Calculated properties

Q: What does r²SCAN give for TaRbSb2 (space group C2/c)?
A: The magnetization M is 0.00 μB/atom.

Task: estimate the r²SCAN result for Ta2FeGe6 (space group Immm).
Answer: incompressibility 137 GPa

Task: estimate the r²SCAN result for V2W4O17 (space group C2/m).
Answer: area fraction of the dominant facet family in the Wulff shape 62 %

Q: What does HSE give for Cd4Ca13O17 (space group P4/mmm)?
A: The calculated smallest direct gap is 2.89 eV.

Q: What does r²SCAN+rVV10 give for the (10-10) surface of Zn2In3Sn2N7 (space group P3)?
A: The surface energy per unit area is 1.56 J/m².

Q: What does r²SCAN give for Zn3CuY4 (space group Im-3m)?
A: The mass density is 5.76 g/cc, the signed distance to the hull of all other phases (positive above) is 14 meV per atom, the atomisation energy per atom is 3.43 eV atom⁻¹ and the density of states at the Fermi energy is 0.77 per eV per atom.

Task: estimate the r²SCAN+rVV10 result for SrLiAs (space group Pnma).
Answer: atomic volume 22.9 Å³/atom
As measured, SrLiAs (Pnma) has a volume of 23.13 Å³/atom (295 K, diffraction).

Task: estimate the r²SCAN result for La2Ir2O7 (space group Cmc21).
Answer: E_form -2.11 eV atom⁻¹

Q: What does r²SCAN give for Cs2TeBrClF4 (space group P-1)?
A: The E_form is -2.24 eV atom⁻¹.

Task: estimate the r²SCAN result for Cu16Ta3Nb12WO48 (space group P2).
Answer: mass density 5.48 g/cc, signed distance to the hull of all other phases (positive above) 54 meV per atom, atomisation energy per atom 5.98 eV atom⁻¹ and density of states at the Fermi energy 0.15 per eV per atom

Q: What does r²SCAN give for InTlF4 (space group Pbcm)?
A: The magnetization M is 0.00 μB/atom.

Task: estimate the r²SCAN+U+rVV10 result for Cu2Si3O7 (space group P21/m).
Answer: incompressibility 33 GPa

Task: estimate the HSE result for chalcopyrite MgGeAs2.
Answer: calculated smallest direct gap 1.50 eV and mass density 4.15 g/cc

Task: estimate the r²SCAN result for the (10-17) surface of Mg3Ni5Pt (space group R-3m).
Answer: surface energy per unit area 1.85 J/m²

Task: estimate the HSE06 with spin-orbit coupling result for Zn4HgTeSe4 (space group Imm2).
Answer: difference between the direct and fundamental band gaps (HSE06+SOC) 0.00 eV and HSE06 band gap reduction due to spin-orbit coupling 0.05 eV

Task: estimate the GGA-PBEsol result for Ir3Os12La4As49 (space group R-3).
Answer: magnetization M 0.00 μB/atom

Task: estimate the r²SCAN result for B13C3N12 (space group P-3m1).
Answer: mass density 2.16 g/cc, signed distance to the hull of all other phases (positive above) 38 meV per atom and atomisation energy per atom 6.87 eV atom⁻¹

Task: estimate the r²SCAN result for the point defect H_i in L12 AlFe3.
Answer: change in total magnetic moment of the cell on adding one H atom -0.03 μ_B and net magnetic moment reduction caused by one added H atom 0.03 μ_B

Task: estimate the r²SCAN result for Cs2LiPO4 (space group Pnma).
Answer: mass density 4.23 g/cc, signed distance to the hull of all other phases (positive above) -16 meV per atom and atomisation energy per atom 4.66 eV atom⁻¹

Task: estimate the r²SCAN result for ReTi15Mg4N20 (space group P2/m).
Answer: atomic volume 9.5 Å³/atom

Task: estimate the r²SCAN+rVV10 result for AgLa3Sb2Te2 (space group I212121).
Answer: incompressibility 55 GPa

Task: estimate the r²SCAN result for the (10-1) surface of GaAl3N4 (space group Cm).
Answer: surface energy per unit area 2.28 J/m²

Q: What does r²SCAN+rVV10 give for C6H5O3N (space group P21)?
A: The E_form is -0.43 eV atom⁻¹.

Q: What does r²SCAN give for L12 AgCu3?
A: The elongation of the Wulff polyhedron is 1, the particle flatness (Wulff model) is 1, the area fraction of the dominant facet family in the Wulff shape is 49 %, the ⟨γ⟩_Wulff is 1.37 J/m², the 5 nm particle formation energy is 0.240 eV atom⁻¹ and the equilibrium crystal shape (ECS) sphericity Ψ is 0.95.